compound  space group  system  theory  remark  E_vac − E_CBM [eV]  lab value
BiSI  Pnma  (010) surface, 8.3 Å film  HSE06@PBE  -  3.62  BiSI (Pnma): electron affinity = 4.3 eV (film, nanostructure, UPS ionisation energy minus optical gap)
β-Si₃N₄  P6₃/m, #176  (0001) slab, 7.3 Å film  r2SCAN  -  3.78  Si3N4 (amorphous): electron affinity = 2.1 eV
Al₂GeSiO₇  Cm, #8  (010) slab, 3.9 Å film  PBE+D3(BJ)  -  4.51  -
Ga₃AlPAs₃  Cm, #8  (010) slab, 9.9 Å film  r2SCAN  -  4.24  -
Bi₅SbTe₂Se₇  -  freestanding sheet  LDA  -  5.19  -
LaBiAl2O6  I-42m  (100) surface, 8.1 Å film  PBE  -  3.58  -
BNbO₄  I4₁/amd, #141  (110) slab, 4.4 Å film  PBEsol  -  5.36  -
NbSe₂Br₂  P1̄, #2  freestanding sheet, 2 layers  PBEsol  -  4.23  -
Ga₄TeSeS₂  -  freestanding sheet  LDA  -  4.19  -
ordered In₀.₅Sc₀.₅N  Pna2₁, #33  (010) slab, 3.5 Å film  PBEsol  -  2.77  -
3R-WS₂  -  freestanding sheet, 2 layers  LDA  doubtful  4.21  -
cubic BAs  F-43m  (110) surface, 16.9 Å film  LAK  -  4.61  -